Calculated properties

[r2SCAN+U] rhombohedral CoLa₂MnO₆ in R3̄: total magnetic moment per atom = 0.60 Bohr magnetons per atom; vs experiment: CoLa2MnO6 (P21/c): saturation moment per atom 0.568 μB (powder, 5 K, vibrating-sample magnetometry at 5 T)
[DFT (r2SCAN)] Sn0.119Ti0.881O2 in P42/mnm, random alloy: ΔH_f = -3.13 eV per atom
[hybrid DFT (HSE06)] KNaTeO3·3H2O in P31c, (11-20) surface, ending in H (out of OH) over O2H (out of O3H), H and O, from the bulk band edges: ionisation energy = 6.01 eV
[r2SCAN+rVV10 with HSE06 band edges] PtOF2 in Pca21, Ni on Pt's site, in equilibrium with the phases into which the crystal would decompose (remark: further charges may be stable): ΔE_f(q = 0) with the Fermi energy at the VBM = 3.28 eV, ΔE_f(q = -1) with the Fermi energy at the VBM = 4.36 eV, ΔE_f(q = -2) with the Fermi energy at the VBM = 6.57 eV